How well do first-principles methods describe Hg3TeO6 (Ia-3d)?

Volume
- calculated, r2SCAN+rVV10: 15.27 Å³/atom
- expt.: 15.01 Å³/atom (diffraction)